First-principles data

Br1 Ca1 Cl4 K1 [Pnma, No. 62] was studied in HSEsol, where its mean atomic volume equals 32.9 Å³/atom.
Within r2SCAN, B3 La1 O6(21-30) surface [P63, No. 173] is found to have a specific surface energy of 0.45 J/m^2.
Ag1 In1 Mg2 Te4 [I-42m, No. 121] was studied in r2SCAN+rVV10, where its ΔH_f equals -0.67 eV atom⁻¹.
Ga1 In1 S2 Se3 [Cc, No. 9] was studied in at 0 K, r2SCAN, where its maximum r_ij^S equals 22.55 pm/V, its maximum n³r (clamped) equals 529.0 pm/V and its max. n³r^S/ε (ε parallel to the field) equals 32.51 pm/V.
Ga1 Li1 O2 [Cm, No. 8] was studied in a calculation of effective masses (r2SCAN on HSE06's structure, without spin-orbit coupling), where its splitting between the spin-up and spin-down conduction band minima equals 0.00 eV, its splitting between the lowest and next conduction bands at the conduction band minimum equals 0.47 eV, its smallest separation ΔE_min to the next band for near-edge hole states equals 0.66 eV, its smallest principal effective mass of holes equals 0.93 m₀, its splitting between the spin-up and spin-down valence band maxima equals 0.00 eV and its splitting between the top two valence bands at the VBM equals 0.78 eV.
Within r2SCAN, Er2 H6 Pd1 [I4/mmm, No. 139] is found to have a bulk modulus K of 108 GPa.
Hg1 Se3 [C2, No. 5] (temperature: 300) was studied in r2SCAN+rVV10, where its c-axis κ_lat at 300 K from first-principles Boltzmann transport (r²SCAN) equals 1.05 W/m-K.
Within r2SCAN+U, Ni3 O8 V2 [Cmce, No. 64] is found to have a density ρ of 4.85 g/cm^3 and an E_hull (compound itself excluded from the hull) of -24 meV atom⁻¹. As measured, it has a density of 4.86 g/cm³ (powder, X-ray density, X-ray and neutron diffraction).
As1 Cs1 O6 Te1 [P312, No. 149] was studied in r2SCAN, where its total magnetic moment per atom equals 0.00 μB per atom.
c-Zr3N4 (carriers: holes) was studied in a model fitted to full electron-phonon transport (PBEsol, on bands fitted to HSE06's, with spin-orbit coupling), where its p-type PF_max equals 23 μW/(cm K²).
Within vdW-DF-cx, As1 O3 Sc1 [R-3, No. 148] is found to have a total magnetic moment per atom of 0.00 μB per atom.
Co2 Fe3 Ir3 [P4/mmm, No. 123] (transition: Curie) was studied in r2SCAN linear response, where its linear-response mean-field estimate of the Curie point equals 2647 K and its Weiss temperature from linear-response exchange parameters equals 1919 K.
Within r2SCAN, Li1 Nb1 O2 [R3m, No. 160] is found to have a mean atomic volume of 9.6 Å³/atom. Experimentally, Li1 Nb1 O2 (P63/mmc) has a volume of 9.66 Å³/atom (diffraction).
antifluorite Mg2Ge (temperature: 300) was studied in Boltzmann equation in r2SCAN, where its orientation-averaged phonon thermal conductivity at 300 K from r²SCAN Boltzmann transport calculations equals 10.22 W/m-K, its 300 K lattice thermal conductivity (LTC) in the lowest-κ direction from r2SCAN Boltzmann transport calculations equals 10.22 W/m-K, its κ_L,max/κ_L,min at 300 K (r2SCAN, BTE) equals 1.00, its mean phonon Γ/ω (r2SCAN, 300 K) equals 1.1 % and its off-diagonal fraction κ_OD/κ_L at 300 K (BTE, r2SCAN) equals 2.09 %. In the lab, it shows a thermal conductivity of 0.0628 W/(cm K).
Within r2SCAN, ScW3C [P4/mmm] is found to have a density ρ of 13.63 g/cm^3, an E_hull (compound itself excluded from the hull) of 75 meV atom⁻¹, a cohesive energy of 7.32 eV atom⁻¹ and a DOS(E_F) of 0.30 per eV per atom.
Ca1 Mg1 Mn2 O4 [Cmmm, No. 65] was studied in derived from displacements and Berry phases for the dielectric response (r2SCAN), where its average frequency of the IR-active modes equals 222 cm^-1.